* Rb (I4/mmm): PBEsol average DOS within approximately ±0.2 eV of the Fermi level 0.884 states/eV per atom, mean Fermi velocity ⟨v_F⟩ 7.350 10⁵ m/s, Voigt–Reuss–Hill shear modulus 0.96 GPa, VRH-averaged elastic modulus E 2.59 GPa, energy relative to bcc -0.22 meV atom⁻¹, Hill-averaged Poisson ratio 0.355; vs experiment: Rb (Im-3m): Poisson's ratio 0.352 (Voigt-Reuss-Hill average of measured elastic constants); Rb (bcc, Im-3m): shear modulus 0.91 GPa (298 K), Young's modulus 2.35 GPa (298 K)